DFT results

zinc blende CdTe, -2.4% uniaxial deformation along [110] | revPBE | electron effective mass: 0.07 m₀ [lab value: unstrained CdTe (zincblende, F-43m): electron mass = 0.11 m_e (300 K)]
AgNS$_{2}$ (Imm2), at 2 gigapascals | r2SCAN+D3(BJ) | DOS within ~0.2 eV of E$_{F}$: 0.395 states/eV per atom | ⟨v$_{F}$⟩: 4.948 10⁵ m/s
AlB$_{3}$N$_{2}$P$_{2}$ (P$\bar{6}$m2) | LDA | lowest zone-center optical phonon frequency (negative if imaginary): 44.72 1/cm
TaHfN$_{2}$ (P$\bar{3}$m1) | PBEsol | heat of formation: -1.32 eV/atom
Mn$_{2}$PF (R$\bar{3}$m), keeping the Ni$_{2}$PF lattice | PBEsol | ⟨d$_{NN}$⟩: 2.245 Å | average Mn-site bond length (6 nearest neighbors): 2.255 Å
RuMoRbAs$_{2}$ (I$\bar{4}$m2), +0.8% uniaxial deformation along [110] | PBEsol | DOS within ~0.2 eV of E$_{F}$: 0.607 states/eV per atom
GaInCd$_{3}$O$_{6}$ (R3m) | SevenNet-l3i5 (machine-learned potential) | heat of formation: -1.18 eV/atom
CrF$_{2}$ (P2$_{1}$/c) | r2SCAN+rVV10 | largest on-site spin moment: 3.088 μ_B [lab value: ordered moment = 3.96 μB (distorted rutile, for Cr)]
D022 Al$_{3}$Zr | PET-OMAD-S (machine-learned potential) | lowest zone-center optical phonon frequency (negative if imaginary): 126.4 1/cm
Sn4Si4C5Ge3 (Pm), -1.5% biaxial strain in the (100) plane | r²SCAN | DOS within ~0.4 eV of E$_{F}$: 0.126 states/eV per atom | average in-plane stress (tensile positive): -3.767 GPa
monoclinic ZrO$_{2}$ (P2$_{1}$/c) | r²SCAN | heat of formation: -3.75 eV/atom [lab value: formation enthalpy = -1101 kJ/mol (at 298.15 K)]
Hf$_{2}$SrBaO$_{6}$ (P4/mmm), at 12 gigapascals | PET-MAD-S 1.6 (machine-learned potential) | mean atomic volume: 13.4 Å³ per atom